Q: What does HSE06 give for Ta₅Mo₃ in No. 123?
A: The formation energy per atom is -0.18 eV per atom.

Task: estimate the r2SCAN result for Ti₂PdSb₃ in No. 115.
Answer: cell volume per atom 20.3 Å³/atom

Task: estimate the PBEsol result for RbKCaPbO4 in P2/m.
Answer: bulk modulus B 73 GPa

Q: What does r2SCAN give for In₃Al₃Sb₂As₄ in No. 156 ((112̄0) biaxial strain, ε = -2%)?
A: The cell volume per atom is 27.1 Å³/atom.

Q: What does LDA give for Pd₃Cu₂In in No. 187?
A: The cell volume per atom is 14.3 Å³/atom.

In the lab, InSb0.6As0.4 (alloy, F-43m) shows an optical gap of 0.1 eV (298 K, approximate composition of gap minimum; may be raised by Moss-Burstein shift, optical absorption).
Q: What does HSE06 give for ordered InSb₀.₆As₀.₄ in No. 5?
A: The computed lowest direct band-gap energy E_dir is 0.268 eV.

Task: estimate the r2SCAN result for Zr₄Ga₂CN in No. 164 (remark: doubtful: the average over energy may be far from the value at the Fermi level itself, and can even change the other way).
Answer: DOS near E_F (about ±0.2 eV) 0.336 states/eV per atom

Experimentally, unstrained AgGaS2 (I-42d) has a highest zone-centre phonon of 368 cm⁻¹ (a transverse E mode).
Q: What does PBEsol give for chalcopyrite AgGaS2 in I-42d (-1.5% uniaxial strain along [001]) (remark: without LO-TO splitting)?
A: The highest optical phonon frequency at Γ is 355 cm-1.

Q: What does PBEsol give for ordered Hg₀.₂Zn₀.₈S in No. 82 ((001) biaxial strain, ε = +1.6%) (remark: doubtful)?
A: The static relative permittivity is 10.9.

Q: What does HSE06 give for NiTa2S6 in P42/mnm?
A: The cell volume per atom is 19.3 Å³/atom.

Q: What does PBEsol give for YRhInGa₄ in No. 123?
A: The formation energy per atom is -0.59 eV per atom.

Q: What does PET-OMat-S (machine-learned potential) give for Ti₂WCu in No. 123 (remark: without LO-TO splitting)?
A: The highest optical phonon frequency at Γ is 290 cm-1.

Task: estimate the r2SCAN result for LaRuGe₃ in No. 107.
Answer: bulk resistivity × MFP, c direction 12.58 10⁻¹⁶ Ω m²

Q: What does PET-OMat-S (machine-learned potential) give for CaPd3Ge in P4mm?
A: The lowest optical-branch frequency at the BZ center (negative for an imaginary mode) is 85.75 cm-1.

Task: estimate the HSE06 result for In₂SnPb in No. 119 (+2% axial strain in the [010] direction) (remark: without LO-TO splitting).
Answer: highest optical phonon frequency at Γ 102 cm-1

Task: estimate the vdW-DF3-opt1 result for Y₂H₂SeS₃ in No. 6 (-0.75% axial strain in the [010] direction).
Answer: cell volume per atom 21.2 Å³/atom

Task: estimate the PBEsol result for SrSnS₂ in No. 8.
Answer: cell volume per atom 25.6 Å³/atom

As measured, ZnSiP2 (I-42d) at ambient pressure has a highest zone-centre phonon of 494 cm⁻¹ (optical phonon spectroscopy).
Q: What does r2SCAN give for chalcopyrite ZnSiP2 in I-42d (at 10 GPa) (remark: without LO-TO splitting)?
A: The highest optical phonon frequency at Γ is 547 cm-1.

Task: estimate the r2SCAN result for ordered TaVSi₂Sb₀.₅P₁.₅ in No. 107.
Answer: cell volume per atom 15.0 Å³/atom

Q: What does PBEsol give for HgSbP in P3m1?
A: The elastic tensor component C13 is 35.75 GPa, the elastic tensor component C33 is 55.97 GPa, the elastic tensor component C44 is 18.36 GPa, the ν (Hill average) is 0.328, the isotropic aggregate V_P is 2.904 km/s and the aggregate shear-wave velocity V_S is 1.471 km/s.

Task: estimate the PBEsol result for ordered MgYCuAs₀.₅P₁.₅ in No. 8.
Answer: Hill shear modulus 48.75 GPa, Young's modulus (Voigt–Reuss–Hill average) 122.4 GPa, highest zone-center phonon frequency of the computed cell 368.9 cm-1, energy relative to the composition-weighted average of MgYCuP₂ and MgYCuAs₂ in their P3m1 forms 8.627 meV atom⁻¹, ν (Hill average) 0.255 and isotropic aggregate V_P 5.667 km/s

Task: estimate the PET-OMat-S (machine-learned potential) result for Zr₂Ge in No. 140.
Answer: bulk modulus B 120 GPa

Task: estimate the PBEsol result for TaMo₇ in No. 65.
Answer: electrical resistivity at 300 K 5.0 micro-ohm cm

Q: What does r2SCAN+D3(BJ)-ATM give for BaTaNO₂ in No. 99?
A: The highest zone-center phonon frequency of the computed cell is 926.5 cm-1.

Q: What does r2SCAN give for MgMnCr₄Se₈ in No. 216?
A: The electron effective mass is 0.58 mₑ.

In the lab, BeTe (F-43m) shows a highest zone-centre phonon of 461 cm⁻¹ (film, Raman scattering).
Q: What does HSE06 give for B3 beryllium telluride (-1.5% axial strain in the [110] direction) (remark: without LO-TO splitting)?
A: The highest optical phonon frequency at Γ is 485 cm-1.

Q: What does r2SCAN+rVV10 give for AlBN₂ in No. 6 ((100) biaxial strain, ε = +3.6%)?
A: The maximum first-shell bond length around boron is 1.364 Å.

Q: What does HSEsol+SOC give for Ge₂ZnS₂Te in No. 156?
A: The cell volume per atom is 22.6 Å³/atom.

Task: estimate the PET-OMat-S (machine-learned potential) result for NbMoCN in No. 160 (remark: without LO-TO splitting).
Answer: highest optical phonon frequency at Γ 680 cm-1

Experiment gives CaO (Fm-3m) a volume of 13.94 Å³/atom (298 K, diffraction).
Task: estimate the PBEsol result for B3 quicklime.
Answer: cell volume per atom 17.5 Å³/atom

Q: What does BLYP give for Sr₂HgP₂ in No. 139 (remark: without LO-TO splitting)?
A: The highest optical phonon frequency at Γ is 316 cm-1.

Q: What does AM05 give for Ti₃Ta₃Al₂C₄ in No. 156?
A: The computed band-gap energy is 0.00 eV.